r2SCAN run on C15 CaPt2 (Fd-3m), Zn substituting for Pt, 1 in 16 finished: length of lattice vector a = 7.654 angstrom, average of the 6 shortest interatomic distances from the doping site = 2.632 angstrom, ΔV/V (per-atom volumes) = -0.193 %
LDA run on NaCu7O4 (C2/m), substitutional fluorine impurity at the oxygen site (4-fold site), 1-in-8 replacement (remark: doubtful) finished: cell spin magnetic moment = 0.000 μB, highest spin moment of any atom = 0.000 μB
LDA run on InGaSb2, (11-20) film, about 9 Å thick finished: IP = 4.8 eV
r2SCAN+D4 run on rhombohedral LaAlO3 finished: atomic volume = 11 A^3/atom [experimental value: volume 11.05 Å³/atom (diffraction)]
r2SCAN run on Sr2CuO3 (Immm), (001) slab, 12.7 Å thick layer finished: surface energy γ = 0.7 J/m2
HSE06 run on CdZnSSe (R3m), (11-20) slab, 8.1 Å thick layer finished: IP = 6.5 eV
PBE run on HfGe2, (001)-oriented film, ca. 9 Å thick finished: WF = 4.1 eV
r2SCAN+rVV10 run on bulk Janus 3R-MoSSe, 2D sheet, 2-layer (remark: doubtful) finished: CBM depth below vacuum = 5.0 eV